DFT results

| compound | space group | system | method | remark | result | expt. |
|---|---|---|---|---|---|---|
| 1T-hafnium disulphide | P-3m1, No. 164 | biaxially strained by -2% in the (0001) plane | PBE+D3(BJ) | without LO-TO splitting | highest zone-center phonon 345 cm-1 | unstrained HfS2 (P-3m1): highest zone-centre phonon = 338 cm⁻¹ (Raman at room temperature) |
| SnMoSe4 | P-6m2, No. 187 | biaxially strained by +1.5% in the (0001) plane | LDA (VWN) | - | density of states within about 0.2 eV of the Fermi level 0.315 states/eV per atom | - |
| InAuSb2 | C2/m, No. 12 | - | DFT-PBE | - | density 9.046 g/cm³; mean distance to the nearest neighbour 2.862 Å; lattice constant a 6.683 Å; lattice constant b 5.367 Å; lattice constant c 6.451 Å; β of the conventional cell 118.2 ° | - |
| LaYAl2O6 | R32, No. 155 | biaxially strained by -2% in the (0001) plane | DFT-PBE | - | hole mass (harmonic mean over directions) 1.652 m_e; energy relative to the unstrained cell 12.83 meV/atom; mean in-plane stress, positive in tension -9.507 GPa | - |
| SrCaTa2O6 | P4/mmm, No. 123 | - | DFT-PBE | - | density 7.343 g/cm³; mean distance to the nearest neighbour 2.189 Å; lattice constant a 5.718 Å; lattice constant c 4.049 Å; mean distance from the Ta site to its 6 nearest neighbours 2.023 Å | - |
| CdMgSe2 | P3m1 | - | DFT-HSE06 | - | computed smallest direct gap 2.379 eV | - |
| InAlO3 | R32 | - | DFT-PBE | doubtful | hole mass (harmonic mean over directions) 1.820 m_e | - |
| Ta3Mo3C4Si2 | P-3m1 | - | DFT-PBE | - | density 10.34 g/cm³; mean distance to the nearest neighbour 2.246 Å; lattice constant a 3.131 Å; lattice constant c 17.68 Å; mean distance from the Ta site to its first shell of neighbours 2.202 Å | - |
| CrSSe | P3m1, No. 156 | biaxially strained by -1.5% in the (0001) plane | rev-vdW-DF2 | - | magnetic moment 0.7 μB/atom | - |
| monoclinic CDP | P2_1/m, No. 11 | - | DFT-r2SCAN | - | volume 15 Å³/atom | volume = 14.67 Å³/atom (diffraction) |
| tetragonal La2CoO4 | I4/mmm | no spin | DFT-PBE | - | volume 13 Å³/atom | La2CoO4 (Cmce): volume = 13.50 Å³/atom (diffraction) |
| Y3ScO6 | R3, No. 146 | - | DFT-PBEsol | - | density 5.008 g/cm³; mean distance to the nearest neighbour 2.157 Å; lattice constant a 5.646 Å; lattice constant c 14.69 Å; mean distance from the Sc site to its 6 nearest neighbours 2.140 Å | - |